When Ta2W4Mo (space group R-3m) is calculated with r²SCAN, the calculated band gap is 0.00 eV.
We ran r²SCAN+SOC on Al2Cu (space group C2/m) and found that its volume is 14.3 Å³ per atom. Measurements on Al2Cu (I4/mcm) find a volume of 14.96 Å³/atom (diffraction).